Task: estimate the MACE-MPA-0 (machine-learned potential) result for Cr4AuGeC2 (space group No. 187).
Answer: E_form -0.04 eV per atom

Task: estimate the HSE06+D3(BJ) result for Y substituting for Hf (Y(Hf)) in hafnium trisulfide (HfS3) (space group No. 11) (on 1 of 8 sublattice sites).
Answer: computed largest spacing between adjacent energy levels near the Fermi level 1.566 eV, computed electronic gap between occupied and empty levels 0.264 eV, total spin magnetic moment of the cell 1 Bohr magnetons and largest single-site spin moment (m_max) 0.088 Bohr magnetons
Measurements on undoped HfS3 (monoclinic P2_1/m, P21/m) find a band gap of 2.45 eV (single crystal, UV-VIS absorption).

Task: estimate the DFT-r2SCAN result for the neutral Hf vacancy (V(Hf)) (site 4 of 5) in Hf12Al3Sn (space group No. 123) (supercell of 32 atoms).
Answer: mean radial shift ⟨Δr⟩ of the defect's first neighbours (negative if inward) -0.008 Å and maximum displacement of a host atom from its unrelaxed position 0.044 Å

Task: estimate the r²SCAN+D3(BJ)-ATM+SOC result for Se substituting for Sb (Se(Sb)) (site 1 of 5) in InGa5AsSb5 (space group No. 156) (on 1 of 20 sublattice sites) (remark: doubtful: it includes the strain energy of another functional's geometry).
Answer: substitutional energy -0.02 eV

Q: What does DFT-HSE06 give for the (100) face of lithium metazirconate (Li2ZrO3) (space group No. 65) (10.5 Å thick film)?
A: The ionization energy is 5.99 eV.

Q: What does DFT-r2SCAN give for Au substituting for Ag in LaAgO (space group P4/nmm) (1 in 8)?
A: The lattice constant a is 4.046 Å, the lattice constant c is 7.783 Å, the avg. dopant–NN distance (5 neighbors) is 3.111 Å and the ΔV_atom/V_atom is -0.656 %.

Task: estimate the DFT-r2SCAN result for Re substituting for In (Re(In)) in epsilon-indium(III) sulfide (on 1 of 12 sublattice sites).
Answer: lattice constant a 6.581 Å, lattice constant c 17.54 Å, avg. dopant–NN distance (6 neighbors) 2.409 Å and ΔV_atom/V_atom -1.670 %

Task: estimate the r²SCAN+D3(BJ) result for InTeS2 (space group No. 166).
Answer: E_form -0.46 eV per atom

Task: estimate the DFT-HSE06 result for a (10-10) surface slab of platinum (Pt) (thickness ~10 Å, Ag replacing the outermost Pt atoms).
Answer: computed band gap 0.00 eV

Q: What does DFT-HSE06 give for Nb4Ag3AuIn4 (space group No. 44)?
A: The E_form is 0.14 eV per atom.

Q: What does SOGGA give for PbZnSeTe (space group No. 156)?
A: The electron band mass is 0.23 m0.

Task: estimate the DFT-r2SCAN result for Hf substituting for Sc (Hf(Sc)) (next to 2 Cu and 10 Ga) in Sc3Cu2Ga9 (space group No. 12) (on 1 of 6 sublattice sites).
Answer: substitutional energy 0.84 eV

Q: What does LDA+U give for a (0001) surface slab of barium metal (Ba) (thickness ~14 Å, Sr replacing the outermost Ba atoms)?
A: The WF is 2.45 eV.

Q: What does DFT-PBEsol give for the neutral Zr vacancy (V(Zr)) (site 1 of 2) in Zr4InC2S (space group No. 187) (supercell of 32 atoms)?
A: The density of electronic states g(E) within roughly 0.4 eV on either side of the Fermi level is 0.331 states/eV per atom.

Task: estimate the DFT-HSE06 result for Sc substituting for Ba (Sc(Ba)) in BTO (BaTiO3) (space group No. 11) (on 1 of 6 sublattice sites).
Answer: substitutional energy 0.16 eV

Task: estimate the r²SCAN-L result for Y3AlSe2 (space group Immm).
Answer: E_form -1.43 eV per atom

Task: estimate the DFT-PBEsol result for a neutral Mo-on-Ta antisite (Mo(Ta)) in a sheet of TaMoSe4 (supercell of 36 atoms).
Answer: density of electronic states g(E) within roughly 0.4 eV on either side of the Fermi level 0.491 states/eV per atom

Task: estimate the r²SCAN+rVV10 result for a neutral Ti-on-Zn antisite (Ti(Zn)) (next to 4 Ni and 8 Zn) in Ti2NiZn5 (space group No. 139) (supercell of 32 atoms).
Answer: density of electronic states g(E) within roughly 0.4 eV on either side of the Fermi level 0.618 states/eV per atom

Task: estimate the r²SCAN+rVV10 result for a neutral Ge vacancy in GeBrAt (space group P3m1) (27-atom cell, from the pure elements) (remark: doubtful).
Answer: formation energy 1.31 eV

Q: What does DFT-r2SCAN give for MoCo5PtAl (space group Amm2) (remark: doubtful)?
A: The density of electronic states g(E) within roughly 0.4 eV on either side of the Fermi level is 0.921 states/eV per atom, the spin polarization P close to the Fermi level is -37.43 % and the largest single-site spin moment (m_max) is 1.446 Bohr magnetons.

Task: estimate the DFT-HSE06 result for a neutral Al-on-As antisite (Al(As)) (site 3 of 5) in In4Al4As5Sb3 (space group No. 8) (32-atom supercell, referenced to the pure elements) (remark: doubtful: it includes the strain energy of another functional's geometry).
Answer: formation energy 2.36 eV

Q: What does PBEsol+DMFT give for CaNi4Si6 (space group No. 121)?
A: The largest paramagnetic-state d-shell local moment at long times is 0.025 Bohr magnetons, the max. instantaneous d moment is 0.958 Bohr magnetons and the quasiparticle mass renormalization is 1.067.

Task: estimate the r²SCAN+SOC result for the (001) face of rock-salt yttrium monosulfide (space group No. 225) (10.9 Å thick film).
Answer: WF 2.33 eV

Q: What does DFT-r2SCAN give for Fe substituting for Mn (Fe(Mn)) in cubic cesium manganese trichloride (on 1 of 8 sublattice sites) (remark: doubtful: the run may have ended in a false, metastable or unconverged electronic or spin state)?
A: The substitutional energy is 2.19 eV.

Q: What does DFT-r2SCAN give for Na substituting for Ta (Na(Ta)) in tantala (Ta2O5) (space group No. 65) (on 1 of 8 sublattice sites)?
A: The largest single-site spin moment (m_max) is 0.736 Bohr magnetons.

Q: What does SOGGA11 give for Bi substituting for As (Bi(As)) (next to 3 Ag) in Sr2AgCuAs2 (space group No. 187) (on 1 of 24 sublattice sites)?
A: The computed electronic gap between occupied and empty levels is 0.097 eV.

Task: estimate the r²SCAN+SOC result for In2SnGeGa2Te6 (space group No. 38).
Answer: volume 28.9 Å^3/atom

Task: estimate the DFT-HSE06 result for Y2PdGa (space group No. 11).
Answer: density of electronic states g(E) within roughly 0.4 eV on either side of the Fermi level 0.518 states/eV per atom

Task: estimate the DFT-r2SCAN result for the neutral O self-interstitial (O(i)) in IrMnO4 (space group No. 109) (24-atom supercell, referenced to the pure elements).
Answer: formation energy 3.12 eV

Q: What does r²SCAN+D3(BJ) give for I substituting for S (I(S)) (site 1 of 5) in ZrSn3S5Te3 (space group No. 156) (on 1 of 15 sublattice sites)?
A: The substitutional energy is 0.07 eV.

Q: What does optB88-vdW give for the (100) face of In2GaAl2As5 (space group No. 5) (18.5 Å thick film)?
A: The E_vac − E_CBM is 3.61 eV.

Q: What does r²SCAN+rVV10 give for the (10-10) face of Cs2ThI6 (space group No. 164) (7.2 Å thick film)?
A: The surface energy γ is 0.15 J m⁻².